Calculations on Ca substituting for Rb in RbBaBr3 in Pmmn (1 in 6) with DFT (PBEsol) yield a substitution energy of 0.92 eV.

Measurements on undoped BN (3-layer polytype, R3m) find an optical gap of 5.95 eV (8 K, micro-photoluminescence). Calculations on neutral interstitial B in r-BN (periodic cell with 50 atoms) with OFR2 yield a theoretical widest gap near the Fermi level of 1.028 eV and a theoretical gap between filled and empty levels of 0.775 eV.